Simulation summary

Compound	Space group	Functional	Remark	Heat of formation [eV/atom]	experiment
Cd₄HgTe₅	Imm2, orthorhombic	LDA	-	-0.32	-
AlAu₃	Pm3̄m, cubic	PBE	-	-0.19	-
SiSn	P6₃/mmc, hexagonal	PET-OMAD-S (machine-learned potential)	-	0.32	-
SiZr	Cmcm, orthorhombic	PBE	doubtful: it includes the strain energy of another functional's geometry	-0.50	SiZr (phase not stated): formation enthalpy = -35.3 kcal/mol (298 K)
α-CsI₃Pb	Pm3̄m, cubic	PBE	-	-1.13	CsI3Pb (Pnma): formation enthalpy = -538.9 kJ/mol (solution calorimetry in DMSO)
O₃SiSn	P2/c, monoclinic	r2SCAN	-	-2.28	-
Mg3HgF8	Pmmm	PBE	-	-2.93	-
CNTaW	R3m, rhombohedral	WC	doubtful: it includes the strain energy of another functional's geometry	-0.44	-